First-principles data

[Buckingham (force field)] TiO2 (space group P3221), +1.2% biaxial strain in the (11-20) plane: volume = 22 Å³ per atom; vs expt.: unstrained TiO2 (P42/mnm): volume 10.41 Å³/atom (diffraction)
[DFT-PBEsol] GaAlTe₃ (space group Cm, No. 8): volume = 28 Å³ per atom
[DFT-PBE] Pb2SnTiO6 (space group Pm): volume = 14 Å³ per atom
[rev-vdW-DF2] ordered Sn₀.₅Ge₀.₅Se₀.₅Te₀.₅ (space group Pmn2₁, No. 31), +0.75% uniaxial strain parallel to [100]: volume = 28 Å³ per atom